| formula | symmetry | system | method | remark | result | observed |
|---|---|---|---|---|---|---|
| Li2O | Fm-3m | (110) surface, 8.2 Å film | DFT-PBE | - | mean nearest-neighbour distance 1.956 Å; distance between the top and bottom atomic planes of the slab 6.480 Å; shortest interatomic distance 1.928 Å | - |
| SnCSi6 | Pm | - | DFT-PBEsol | - | G_Hill 61.73 GPa; VRH Young's modulus 153.3 GPa; highest Γ-point phonon frequency of the simulation cell 739.9 1/cm; Poisson's ratio νH in the Hill approximation 0.242; HV (empirical estimate) 9.322 GPa; polycrystalline longitudinal sound velocity 7.406 km s⁻¹ | - |
| monoclinic Zn3S2Se | Cm | - | HSE06@PBE | - | calculated maximum bandgap in the neighbourhood of the Fermi energy 2.657 eV; calculated E_LUMO − E_HOMO 2.657 eV | - |
| CdI2-type PtSe2 | - | neutral H interstitial, supercell of 27 atoms | PBE+D3(BJ) | - | largest displacement magnitude among host-lattice atoms 0.456 Å | - |
| ZrMoIr2Si2 | Pmn21 | (100) surface, 5.7 Å film | DFT (LDA) | - | DOS near EF (about ±0.2 eV) 0.764 states/eV per atom | - |
| monoclinic Zn6Se3TeS2 | P2 | - | DFT (r2SCAN) | - | atomic volume 20.5 Å³ per atom | - |
| Pb2TeSe | P4/mmm | - | DFT (r2SCAN) | doubtful: it includes the strain energy of another functional's geometry | enthalpy of mixing ΔH_mix from the Fm-3m end members PbSe and PbTe 37.69 meV/atom | - |
| trigonal Hf2TiCN2 | P-3m1 | - | LDA (VWN) | - | DOS near EF (about ±0.4 eV) 0.340 states/eV per atom | - |
| TiTa2Ge2Si4 | C2 | neutral Ti-on-Si antisite (next to 5 Si, 2 Ta and 3 Ti), 27-atom cell | DFT-PBE | - | average nearest-neighbor outward relaxation at the defect site 0.033 Å; largest displacement magnitude among host-lattice atoms 0.124 Å | - |
| monoclinic ordered Cd0.6Zn0.4S | Cm | (010) slab, 6.0-Å-thick slab | DFT-PBEsol | doubtful: it includes the strain energy of another functional's geometry | E_surf 0.56 J m-2 | - |
| monoclinic ordered Sc0.6In0.4N | C2/m | - | PET-MAD-S 1.6 (machine-learned potential) | - | atomic volume 11.8 Å³ per atom | - |
| MgHgZn2O4 | P3m1 | - | MACE-MPA-0 (machine-learned potential) | - | atomic volume 13.7 Å³ per atom | - |
| cubic CsAlO2 | Fd-3m | N at the O position, 1/16 substitution | DFT (LDA) | - | a 8.084 Å; average distance from the dopant site to its 2 nearest neighbors 1.821 Å; ΔV_atom/V_atom 0.941 % | - |
| rhombohedral ordered GaAs0.75Sb0.25 | R3m | Si at the As position (site 2 of 3), 1/12 substitution | PBEsol+D3 | doubtful: it includes the strain energy of another functional's geometry | energy of substitution 1.09 eV | - |
| orthorhombic LaRhO3 | - | (100) slab, 5.7-Å-thick slab | DFT (LDA) | - | mean nearest-neighbour distance 2.044 Å; distance between the top and bottom atomic planes of the slab 4.848 Å; shortest interatomic distance 1.946 Å | - |
| trigonal ordered SnSe0.5S1.5 | P-3m1 | freestanding sheet, 3-layer stack | DFT (LDA) | - | calculated Eg (direct) 1.079 eV | - |
| triclinic Sc2Al3InN6 | P1 | - | MACE-MPA-0 (machine-learned potential) | - | isotropic aggregate VS 3.965 km s⁻¹; Debye temperature from elastic constants 567.5 K | - |
| cubic diamond (C) | - | (111) slab, H-passivated thin film, t = 12.3 Å | DFT (LDA) | doubtful: it includes the strain energy of another functional's geometry | E_surf with the bulk solid and H2 molecules as reference states -1.060 J m-2 | - |
| L12 Pd3Sn | Pm-3m | (111) slab, 6.9-Å-thick slab | DFT (r2SCAN) | - | electron work function 4.72 eV | - |
| orthorhombic Cd2HgSTe2 | Imm2 | - | Stillinger-Weber (force field) | - | atomic volume 30.7 Å³ per atom | - |
| tetragonal MgTa2O6 | P4_2/mnm | (100) slab, 7.1-Å-thick slab | DFT-PBEsol | - | E_surf 1.22 J m-2 | - |
| TiPtSe2Te2 | Pm | neutral Ti interstitial, 24-atom cell, from the pure elements | rev-vdW-DF2 | doubtful: it includes the strain energy of another functional's geometry | E_form -0.20 eV | - |
| rhombohedral Li4NCl | R-3m | (11-20) slab, 7.2-Å-thick slab | HSE06@PBE | - | calculated band gap Eg 2.49 eV | - |
| orthorhombic MgCdZnO3 | Imm2 | (100) slab, 8.3-Å-thick slab | DFT (LDA) | - | calculated band gap Eg 0.98 eV | - |
| trigonal ordered Cd0.25Zn0.75O | P3m1 | - | DFT-PBE | - | atomic volume 13.4 Å³ per atom | - |
| 312 MAX phase Ti3C2Ge | - | - | DFT (r2SCAN) | - | a 3.093 Å; length of lattice vector c 17.82 Å | a = 3.084, c = 17.8 Å (powder, energy-dispersive XRD) |
| cubic Ru2CoSn | Fm-3m | (110) slab, 6.5-Å-thick slab | DFT-PBEsol | - | electron work function 4.67 eV | - |
| monoclinic Y3Sc4InN8 | Pm | neutral vacancy on the Sc sublattice (site 3 of 4), supercell size: 32 atoms, reference: pure elements | DFT-PBEsol | doubtful: it includes the strain energy of another functional's geometry | E_form 9.04 eV | - |
| orthorhombic ordered Ta0.5Nb0.5As0.5P0.5 | Imm2 | - | PET-OMat-S (machine-learned potential) | - | G_Hill 100.8 GPa; VRH Young's modulus 255.1 GPa; Poisson's ratio νH in the Hill approximation 0.265; polycrystalline longitudinal sound velocity 5.814 km s⁻¹; isotropic aggregate VS 3.288 km s⁻¹; Debye temperature from elastic constants 424.2 K | - |
| Al2AsSb | P3m1 | (11-20) surface, 4.2 Å film | HSE06@PBE | - | calculated band gap Eg 2.33 eV | - |
| cubic VMn | Pm-3m | (110) slab, 8.1-Å-thick slab | DFT (LDA) | doubtful | E_surf 3.70 J m-2 | - |
| ZnPb2SnO5 | P3m1 | - | DFT (LDA) | - | calculated E_LUMO − E_HOMO 0.000 eV | - |